{"formula": "PbSi7C8", "sg": "No. 160", "xc": "PET-OMAD-S (machine-learned potential)", "bulk elastic modulus [GPa]": 194}
{"formula": "sodium ferrite", "sg": "No. 12", "case": "(100) in-plane biaxial strain of -1%", "xc": "LDA+U", "max. atomic spin moment ms [Bohr magnetons]": 4.141, "experiment": "unstrained NaFeO2 (β, Pna21): ordered moment = 4.2 μB (for Fe, 290 K)"}
{"formula": "wurtzite zinc(II) selenide", "sg": "No. 186", "case": "(0001) in-plane biaxial strain of +3%", "xc": "PET-OMAD-S+D3(BJ) (machine-learned potential)", "strain energy [meV/atom]": 15.89, "mean in-plane stress (negative in compression) [GPa]": 3.721}
{"formula": "cubic silver(I) oxide", "case": "under 2 GPa pressure", "xc": "WC", "computed energy gap [eV]": 0.00, "experiment": "Ag2O (Pn-3m) at ambient pressure: band gap = 1.4 eV"}
{"formula": "TaWMo3P5", "sg": "No. 156", "xc": "PET-MAD-S 1.6 (machine-learned potential)", "bulk elastic modulus [GPa]": 201}
{"formula": "ZnSnN2", "sg": "P-6m2", "xc": "r2SCAN+rVV10", "mean density of states in a window of roughly ±0.2 eV centred on EF [states/eV per atom]": 0.178, "avg. Fermi velocity vF [10⁵ m/s]": 2.934}
{"formula": "Zr3GeO8", "sg": "No. 121", "xc": "rigid-ion Morse (force field)", "cell volume per atom [Å3/atom]": 11.1, "experiment": "volume = 10.91 Å³/atom (diffraction)"}
{"formula": "AlBN2", "sg": "No. 187", "xc": "r2SCAN+D3(BJ)", "computed energy gap [eV]": 2.96}
{"formula": "TaTi2NbO8", "sg": "No. 47", "xc": "HSE06", "max. atomic spin moment ms [Bohr magnetons]": 0.627}
{"formula": "ScBiAl2O6", "sg": "No. 123", "case": "fixed LuBiAl2O6 cell", "xc": "r²SCAN", "remark": "doubtful", "hole eff. mass (directional harmonic avg.) [mₑ]": 1.532}
{"formula": "HfSSe", "sg": "No. 164", "xc": "rev-vdW-DF2", "single-crystal elastic constant C33 [GPa]": 40.17, "single-crystal elastic constant C44 [GPa]": 11.73, "Poisson's ratio (Hill)": 0.212}
{"formula": "MoIrSi", "sg": "No. 216", "case": "fixed MoCoSi cell", "xc": "PBE", "remark": "without LO-TO splitting", "maximum zone-center phonon frequency (no LO-TO splitting) [cm⁻¹]": 385}
{"formula": "BaPbZr2O6", "sg": "No. 121", "xc": "LDA", "hole eff. mass (directional harmonic avg.) [mₑ]": 1.175}
{"formula": "rocksalt lutetium monosulfide", "xc": "WC", "mean density of states in a window of roughly ±0.2 eV centred on EF [states/eV per atom]": 0.428, "avg. Fermi velocity vF [10⁵ m/s]": 9.089}
{"formula": "hcp Ta", "sg": "P63/mmc", "xc": "r²SCAN", "mean density of states in a window of roughly ±0.2 eV centred on EF [states/eV per atom]": 1.228, "avg. Fermi velocity vF [10⁵ m/s]": 4.877, "energy relative to bcc [meV/atom]": 296.9}
{"formula": "PtPdSi2", "sg": "No. 31", "case": "[100] axis strained by -4.5%, remaining dimensions unchanged", "xc": "r²SCAN", "⟨dNN⟩ [Å]": 2.417, "minimum first-shell distance around Pd [Å]": 2.412, "longest Pd–neighbour distance in the first coordination sphere [Å]": 2.886}